Calculated properties

| Compound | Space group | System | experimental value | Method | Remark | Result |
|---|---|---|---|---|---|---|
| WTiSi2 | Pmc21 | +1.5% uniaxial strain along [010] | - | PBEsol | - | volume 14 Å³ per atom |
| SnSSe | - | two-dimensional crystal, uniaxial ΔL/L_0 = +0.75% along the in-plane direction orthogonal to a shortest lattice vector | - | LDA | - | ionization energy 6.3 eV |
| YIn2N3 | C2/c, no. 15 | -4.5% (001) biaxial strain | - | PET-MAD-S 1.6 (machine-learned potential) | - | volume 12 Å³ per atom |
| WZ InAs | - | - | InAs (P63mc): highest zone-centre phonon = 217.2 cm⁻¹ (nanostructure, 78 K, Raman scattering) | PET-OMAD-S (machine-learned potential) | without LO-TO splitting | highest zone-center phonon 210 cm⁻¹ |
| SnO2 | Fd-3m, no. 227 | - | SnO2 (P42/mnm): volume = 11.91 Å³/atom (diffraction) | PET-OMat-S (machine-learned potential) | - | volume 16 Å³ per atom |
| Hf2ZrNbN4 | P3m1, no. 156 | pressurized to 5 GPa | - | PBEsol | - | volume 11 Å³ per atom |
| CoNi4Si10 | R-3m, no. 166 | +2.4% (0001) biaxial strain | - | LDA | - | theoretical band gap 0.0 eV |
| ReRu | Pm-3m | - | - | SevenNet-l3i5 (machine-learned potential) | - | volume 14 Å³ per atom |